{"compound": "CaTaSbO6", "space_group": "F-43m", "method": "MACE-MPA-0+D3(BJ) (machine-learned potential)", "remark": "without LO-TO splitting", "top zone-centre optical mode [cm⁻¹]": 925}
{"compound": "CsRbI2", "space_group": "P-3m1", "method": "r2SCAN", "volume per atom [A^3/atom]": 54.8}
{"compound": "Ba2ZrTiO6", "space_group": "Pmm2, #25", "system": "+1% biaxial strain in the (010) plane", "method": "PBE", "conduction-band effective mass [m_0]": 0.77}
{"compound": "hexagonal NiS", "system": "+3.6% biaxial strain in the (0001) plane, other dimensions held", "expt.": "unstrained NiS (R3m): highest zone-centre phonon = 370 cm⁻¹ (Raman)", "method": "MACE-MPA-0 (machine-learned potential)", "remark": "without LO-TO splitting", "top zone-centre optical mode [cm⁻¹]": 239}
{"compound": "RuPdSi4", "space_group": "R-3m, #166", "system": "-0.5% biaxial strain in the (0001) plane", "method": "MACE-MPA-0 (machine-learned potential)", "remark": "doubtful: it relaxed to a cell whose proportions differ from the given one's by over 8%", "strain energy [meV per atom]": 0.290, "mean in-plane stress σ_∥ (positive = tensile) [GPa]": -0.544}
{"compound": "GaAlO3", "space_group": "Cm, #8", "system": "-3% biaxial strain in the (010) plane, other dimensions held", "method": "LDA", "conduction-band effective mass [m_0]": 0.33}
{"compound": "PbCaZrNbO6", "space_group": "F-43m, #216", "method": "PBE", "volume per atom [A^3/atom]": 13.8}
{"compound": "GeFCl", "space_group": "P4/nmm, #129", "method": "r2SCAN", "remark": "doubtful", "c [Å]": 7.547}
{"compound": "ScAgO3", "space_group": "P63cm, #185", "method": "PBE", "volume per atom [A^3/atom]": 12.6}
{"compound": "In2ScAlO6", "space_group": "R-3, #148", "method": "WC", "theoretical minimum direct band gap [eV]": 2.390}
{"compound": "GaAl6NAs6", "space_group": "Cm, #8", "method": "r2SCAN", "formation energy per atom [eV atom⁻¹]": -0.62}
{"compound": "CdAl2Se2Te2", "space_group": "C2, #5", "system": "-1.5% biaxial strain in the (001) plane", "method": "PBEsol", "conduction-band effective mass [m_0]": 0.19}
{"compound": "InSbSeTe2", "system": "ultrathin sheet, +0.5% biaxial strain in its plane", "method": "HSEsol", "theoretical VBM–CBM gap [eV]": 1.09}
{"compound": "TiCrAlC", "space_group": "P-3m1", "system": "+2% biaxial strain in the (0001) plane", "method": "r2SCAN", "D(E) averaged from about 0.2 eV below to about 0.2 eV above E_F [states/eV per atom]": 0.432}
{"compound": "Ti3Mo3Al2C4", "space_group": "P3m1, #156", "method": "r2SCAN", "unit cell dimension a [Å]": 3.031, "c [Å]": 18.67, "mass density [g cm⁻³]": 5.966, "mean nearest-neighbour distance [Å]": 2.220, "shortest C–X distance (X in the first shell) [Å]": 2.072, "distance from C to its farthest first-shell neighbor [Å]": 2.220}
{"compound": "Ga4AsSb3", "space_group": "Amm2, #38", "expt.": "GaAs0.25Sb0.75 (alloy, F-43m): band gap = 0.68 eV (polycrystal, 300 K, optical)", "method": "HSE06", "remark": "doubtful: the gap is so narrow that the bands may be crossed or inverted", "theoretical minimum direct band gap [eV]": 0.067}